[r2SCAN+rVV10] PbSn₄SiO₄(PO₄)₂ in No. 45: enthalpy of formation = -2.07 eV atom⁻¹
[DFT (PBEsol)] Li2Ga3 in P4/mbm: enthalpy of formation = -0.19 eV atom⁻¹
[r2SCAN+rVV10] RhSeCl in No. 186: enthalpy of formation = -0.76 eV atom⁻¹
[DFT (r2SCAN)] La₂TiO₃S₂ in No. 8: enthalpy of formation = -2.98 eV atom⁻¹
[r2SCAN+rVV10] NaNbO2F2 in Pc: enthalpy of formation = -3.08 eV atom⁻¹
[r2SCAN+rVV10] D019 YAl₃: enthalpy of formation = -0.47 eV atom⁻¹; vs experiment: formation enthalpy = -185.6 kJ/mol (Calvet calorimetry)
[DFT (PBE)] KSbS₂ in No. 15: enthalpy of formation = -0.76 eV atom⁻¹
[r2SCAN+rVV10] ThSb in No. 221: enthalpy of formation = -0.95 eV atom⁻¹